{"formula": "chlorine", "sg": "P2_1/c", "xc": "LDA", "remark": "without LO-TO splitting", "ω_max(Γ) [cm^-1]": 436, "expt.": "Cl (Cmce): highest zone-centre phonon = 539 cm⁻¹ (Raman spectroscopy)"}
{"formula": "CsCuC2", "sg": "P4/mmm", "xc": "SevenNet-l3i5 (machine-learned potential)", "remark": "without LO-TO splitting", "ω_max(Γ) [cm^-1]": 1956, "expt.": "CsCuC2 (P42/mmc): highest zone-centre phonon = 1945 cm⁻¹ (powder, Raman)"}
{"formula": "GaB2P3", "sg": "P3m1", "xc": "r2SCAN", "remark": "without LO-TO splitting", "ω_max(Γ) [cm^-1]": 766}
{"formula": "Cu3Rh4Ge2", "sg": "P-3m1", "xc": "r2SCAN", "remark": "without LO-TO splitting", "ω_max(Γ) [cm^-1]": 250}
{"formula": "Zn2SnSiBiAs3", "sg": "P1", "xc": "SevenNet-l3i5 (machine-learned potential)", "remark": "without LO-TO splitting", "ω_max(Γ) [cm^-1]": 317}
{"formula": "TiZr2Zn3", "sg": "P4/mmm", "xc": "HISS", "remark": "without LO-TO splitting", "ω_max(Γ) [cm^-1]": 243}
{"formula": "Ga5P4Bi", "sg": "R3m", "xc": "PBEsol", "remark": "without LO-TO splitting", "ω_max(Γ) [cm^-1]": 361}
{"formula": "RbCsGaF5", "sg": "Pmmm", "xc": "PET-MAD-S 1.6 (machine-learned potential)", "remark": "without LO-TO splitting", "ω_max(Γ) [cm^-1]": 512}
{"formula": "WMoSe4", "sg": "Cm", "case": "at 4 GPa", "xc": "r2SCAN+D3(BJ)", "remark": "without LO-TO splitting", "ω_max(Γ) [cm^-1]": 349}
{"formula": "Ag4SSe", "sg": "P4mm", "xc": "MACE-MPA-0 (machine-learned potential)", "remark": "without LO-TO splitting", "ω_max(Γ) [cm^-1]": 276}
{"formula": "Hf2TiSnC4", "sg": "P3m1", "xc": "PET-MAD-S 1.6 (machine-learned potential)", "remark": "without LO-TO splitting", "ω_max(Γ) [cm^-1]": 724}
{"formula": "ordered SnSe0.6Te0.4", "sg": "Immm", "case": "constrained to the Pb5Se3Te2 lattice", "xc": "PBEsol", "remark": "without LO-TO splitting", "ω_max(Γ) [cm^-1]": 131}
{"formula": "TaGe", "sg": "I4_1md", "xc": "SevenNet-l3i5 (machine-learned potential)", "remark": "doubtful: it relaxed to a cell whose proportions differ from the given one's by over 8%; without LO-TO splitting", "ω_max(Γ) [cm^-1]": 260}
{"formula": "MgTi2Au3", "sg": "P4/mmm", "xc": "PBEsol", "remark": "without LO-TO splitting", "ω_max(Γ) [cm^-1]": 243}
{"formula": "Fr2LuInI6", "sg": "Fm-3m", "xc": "PBEsol", "remark": "without LO-TO splitting", "ω_max(Γ) [cm^-1]": 128}
{"formula": "Ti4Co7Ni", "sg": "P2/m", "case": "under 5 GPa pressure", "xc": "r2SCAN", "remark": "without LO-TO splitting", "ω_max(Γ) [cm^-1]": 406}